According to PBEsol, ZnGeN2 [R-3m, #166] (+0.5% biaxial strain parallel to (10-10)) (remark: without LO-TO splitting) has a highest zone-center phonon frequency of 620 cm⁻¹. As measured, unstrained ZnGeN2 (Pna21) has a highest zone-centre phonon of 785.9 cm⁻¹ (single crystal, polarized micro-Raman).

According to revPBE, a sheet of NiI2 has an electron affinity of 4.84 eV.

At the MS2 level, TiO2 [Fd-3m] (at 3 GPa) shows a calculated smallest direct gap of 3.838 eV. Measurements on TiO2 (anatase, I41/amd) at ambient pressure find a smallest direct gap of 3.5 eV.

According to PBE, Hf2WVO8 [C2/m, #12] has a net magnetic moment of 0.25 μB per atom.

At the GW (G0W0@PBE) level, Si7Ge [P-43m, #215] (-1.2% biaxial strain parallel to (001)) shows a calculated band gap of 0.76 eV.

According to PBE, Ta3V7Si6 [P-62m] (remark: doubtful: it includes the strain energy of another functional's geometry) has a formation energy of -0.57 eV per atom.

At the PBE level, Ge5SiN8 [R-3m, #166] (+2% biaxial strain parallel to (10-10)) shows a calculated band gap of 1.81 eV.

According to PBEsol, yavapaiite-type BaMoP2O8 (uniaxially strained by -2% along [001]) (remark: doubtful) has a density of states within about 0.4 eV of the Fermi level of 0.239 states/eV per atom and a spin polarisation near the Fermi level of 98.92 %.